OsO4 (osmium(VIII) oxide) in I-42m, no. 121, at 2 GPa by ωB97X => calculated band gap 9.30 eV
AsNS2Cl6 in Immm, no. 71, at the lattice parameters of SbNS2Cl6 by evGW0@r2SCAN => calculated band gap 4.12 eV
SnBa6O8 in Fm-3m, no. 225, -1.5% (001) biaxial strain by SCAN0 => calculated band gap 3.64 eV
C6H5FN2 in P-1, no. 2 by DFT-LDA => calculated band gap 3.52 eV
Cs2BaPb2Te4 in C2/m, +1.2% shear strain between [001] and [010] by MS1 => calculated band gap 0.95 eV
SnHgNa2Cl6 in R3, no. 146 by DD-r2SCANH => calculated band gap 3.18 eV
Al5InAs3P3 in P3m1, no. 156, -2.25% [11-20] uniaxial strain by rMGGAC => calculated band gap 1.04 eV
ordered Bi2SSe0.5Te1.5 in Imm2, no. 44 by HSE06 hybrid DFT => calculated band gap 0.00 eV
MnYbSb2 in P4/nmm, no. 129, up-up-down-down magnetic structure by rVV10+SOC (remark: 4f levels left out) => calculated band gap 0.00 eV
LuY3La2O9 in P3m1, no. 156, +0.8% (10-10) biaxial strain by r2SCAN meta-GGA => calculated band gap 4.48 eV
Mn2V2O7 in C2/c by HSE12s => calculated band gap 2.42 eV; vs observed: Mn2V2O7 (beta, monoclinic thortveitite-like, C2/m): band gap 1.75 eV (powder, UV-vis diffuse reflectance)
C34H42N6NiS4 in P-1, at 3 GPa by HSE06+D3(BJ) (remark: doubtful: the cell isn't fully relaxed) => calculated band gap 1.22 eV
Ga2AlN2P in P3m1 by r2SCAN+SOC => calculated band gap 0.00 eV
PtTiS4 in P-3m1, no. 164 by HSE06+D3(BJ) => calculated band gap 0.75 eV
BiSb3P4Te4 in P1, no. 1 by r2SCAN+D3(BJ) => calculated band gap 0.48 eV
Cu3W2Ti2 in P3m1, no. 156 by WC => calculated band gap 0.00 eV
C2Cl4N3As in Cmcm, no. 63 by DFT-LDA => calculated band gap 2.75 eV
Cs2GeCl3Br in I4mm, no. 107 by DFT-LDA => calculated band gap 1.55 eV
ScNaTe2 in R-3m, no. 166 by DFT (PBEsol) => calculated band gap 0.53 eV; vs observed: band gap 1.2 eV (powder, optical absorption)
Al4Pd5Y in P4/mmm, no. 123 by HSE06 hybrid DFT => calculated band gap 0.00 eV
C3H7PO2 in P-1, at 2 GPa by HSE06+D3 => calculated band gap 5.38 eV
Mg3Co2Y in P6/mmm, no. 191 by HSE03 => calculated band gap 0.00 eV
Mg4Zn4S7Se in P3m1, -1.5% biaxial strain in the (10-10) plane by HSE06 hybrid DFT => calculated band gap 3.14 eV
InAg2SbSe4 in Cccm, no. 66 by r2SCAN meta-GGA => calculated band gap 0.00 eV